M06-SX predicts that tetragonal Zn2GaPN4 [I-4] (+2% (001) biaxial strain) has a calculated smallest direct gap of 4.672 eV.

rev-vdW-DF2 gives trigonal FrRbAg2Te2 [P-3m1] (+3.38% [11-20]/[1-100] shear strain) a calculated band gap of 0.27 eV.

HISS gives VRh [Cmmm] a density of states within about 0.2 eV of the Fermi level of 0.172 states/eV per atom and a mean Fermi velocity of 4.055 10⁵ m/s.

PET-OMat-S (machine-learned potential) predicts that Rh3Cu6InSn2 [C2/m] (remark: without LO-TO splitting) has a top optical phonon of 231 cm⁻¹.

HSE06 hybrid DFT gives ZnAg [I41/amd] a density of states within about 0.2 eV of the Fermi level of 0.225 states/eV per atom and a mean Fermi velocity of 13.43 10⁵ m/s.

r2SCAN meta-GGA gives orthorhombic Co2RhNi3Mg6 [Immm] (+1% (001) biaxial strain) a volume of 13.9 Å³ per atom.

DFT (PBEsol) gives Ti2InC MAX phase (uniaxial strain ε = -2.25% along [0001]) (remark: without LO-TO splitting) a top optical phonon of 652 cm⁻¹.

WC gives orthorhombic ordered Ga0.25Al0.75N [Amm2] (uniaxial strain ε = -1% along [100]) a calculated band gap of 3.06 eV. When Ga0.25Al0.75N (alloy, wurtzite, P63mc) is measured, the band gap is 5.25 eV (film, 300 K, deep-UV photoluminescence).

r2SCAN meta-GGA gives cubic Ir7Ga [Fm-3m] an energy of formation of -0.08 eV per atom.

mBJ gives rhombohedral CaZn3O4 [R3m] a hole mass (harmonic mean over directions) of 1.492 m_e.

HSE06 hybrid DFT gives La2TiNbGe2 [P-4m2] (+2% biaxial strain in the (001) plane) (remark: without LO-TO splitting) a top optical phonon of 245 cm⁻¹.

SevenNet-l3i5 (machine-learned potential) predicts that rhombohedral Sr2AsCl [R-3m] has an elastic constant C44 of 13.91 GPa, a Poisson's ratio (Hill average) of 0.313, a longitudinal speed of sound in a polycrystal of 3.633 km/s, a transverse speed of sound in a polycrystal of 1.895 km/s and an elastic Debye temperature of 199.1 K.

r2SCAN meta-GGA gives KAgCl2 [P-4m2] (remark: doubtful) an energy of formation of -1.38 eV per atom.

r2SCAN meta-GGA predicts that TaPt2 [I4/mmm] has a density of states within about 0.2 eV of the Fermi level of 0.376 states/eV per atom and a mean Fermi velocity of 5.543 10⁵ m/s.

BLYP predicts that orthorhombic Pt5Pd [Cmmm] has an energy of formation of -0.02 eV per atom.

r2SCAN meta-GGA predicts that tetragonal ordered K2.5Rb0.5TeF [I4/mmm] has a static permittivity of 8.4.